| compound | symmetry | case | method | remark | result | experiment |
|---|---|---|---|---|---|---|
| Ga3Al3P4Sb2 | Pmm2 | - | r2SCAN meta-GGA | - | reciprocal of the direction-averaged inverse hole effective mass 0.278 m_0 | - |
| Pt5GaP (platinum gallium phosphide) | P4/mmm | -1.5% uniaxial strain along [110] | r²SCAN+SOC | - | calculated energy band gap 0.00 eV | - |
| BaSnF6 (barium tin fluoride) | Fm-3m | - | PBEsol+D3 | - | lowest ω_opt(Γ) (< 0 if imaginary) -32.37 cm⁻¹ | - |
| Pd3IrGeSi3 | R3 | - | r2SCAN meta-GGA | - | E_f -0.33 eV/atom | - |
| Sr2RuAlO6 (strontium ruthenium aluminum oxide) | Fm-3m | +0.5% biaxial strain in the (001) plane | MACE-MPA-0 (machine-learned potential) | not the ground state | ΔE vs. the undeformed cell 0.473 meV atom⁻¹; mean biaxial stress (tension positive) 1.270 GPa | - |
| chalcopyrite ZnSiSb2 | - | - | PBEsol+D3(BJ) | - | reciprocal of the direction-averaged inverse hole effective mass 0.082 m_0 | - |
| HfRuBr6 (hafnium ruthenium bromide) | P-31m | - | HSE06+D3 | - | theoretical density 5.162 g/cc; mean nearest-neighbour distance 2.543 angstrom; lattice parameter along the a axis 6.815 angstrom; c 6.071 angstrom; average distance from Br to its 2 nearest neighbors 2.568 angstrom | - |
| Ba3Sc2Cu2O5S2 | I4/mmm | - | GAM | - | calculated energy band gap 2.16 eV | band gap = 3.24 eV (powder, diffuse reflectance) |
| Cd-Zr-Cu compound CdZrCu4 | F-43m | - | HSE06 hybrid DFT | - | lowest ω_opt(Γ) (< 0 if imaginary) 109.5 cm⁻¹ | - |
| CaFe2O4-type SrIn2O4 | - | -3% biaxial strain in the (010) plane | DFT (PBEsol) | - | lowest ω_opt(Γ) (< 0 if imaginary) 73.56 cm⁻¹; relative permittivity εr (electronic contribution, averaged over directions) 4.666; static refractive index n(0) averaged over directions 2.160 | - |
| Zn7S6Se | R3m | - | PET-OMAD-S+D3(BJ) (machine-learned potential) | - | bulk modulus K 79 GPa | - |
| HfReSe2Te2 | P-6m2 | - | BEEF-vdW | - | lowest ω_opt(Γ) (< 0 if imaginary) 12.00 cm⁻¹ | - |
| InAl3As2Sb2 | R3m | +3% biaxial strain in the (0001) plane | DFT (PBEsol) | - | average volume per atom 28.5 Å³ per atom | - |
| C16 Zr2Ni | - | - | HSE06 hybrid DFT | - | average volume per atom 18.3 Å³ per atom | volume = 18.32 Å³/atom (diffraction) |
| GaAlB2N4 | R3m | +2% biaxial strain in the (0001) plane | HSE06+BSE | - | binding energy of the lowest Q = 0 exciton 0.405 eV; excitation energy of the lowest-lying bright excitonic state 4.418 eV; refractive index at λ = 589 nm from the Bethe–Salpeter equation 2.249 | - |
| Y-Ru-Zn compound Y4RuZn3 | P4/mmm | - | WC | - | average DOS within approximately ±0.2 eV of the Fermi level 0.856 states/eV per atom | - |
| Ta-Ir compound TaIr | P4/mmm | - | PBEsol+SOC | - | average DOS within approximately ±0.2 eV of the Fermi level 0.759 states/eV per atom; average band velocity magnitude at EF 6.114 10⁵ m/s | - |
| CsHS | P21/m | +1% biaxial strain in the (010) plane, other dimensions held | DFT (PBEsol) | - | static k value 11.7 | - |
| CsCl-type NiMn | - | +0.8% uniaxial strain along [110] | r2SCAN meta-GGA | - | net spin moment 2.42 μ_B/atom | - |
| Mo-V compound Mo3V | Cmcm | - | HSE06 hybrid DFT | - | calculated energy band gap 0.00 eV | - |
| YPdIn | P-62m | - | r²SCAN+rVV10+SOC | - | calculated energy band gap 0.00 eV | - |
| Cu-Ag-Zn compound Cu2AgZn | P4/mmm | on the lattice of Pd2AgZn | HSE03 | - | lowest ω_opt(Γ) (< 0 if imaginary) 92.00 cm⁻¹ | - |
| La-Pd-Co compound LaPdCo4 | Cmmm | - | MACE-MPA-0 (machine-learned potential) | without LO-TO splitting | top zone-centre optical mode 242 cm⁻¹ | - |
| Al4PAs3 | P3m1 | - | PET-OMat-S (machine-learned potential) | - | C44 34.90 GPa; Hill-averaged Poisson ratio 0.249; Vickers hardness predicted by an empirical model 6.237 GPa; isotropic aggregate VP 6.114 km s⁻¹; polycrystalline transverse sound velocity 3.535 km s⁻¹; ΘD (elastic) 411.8 K | - |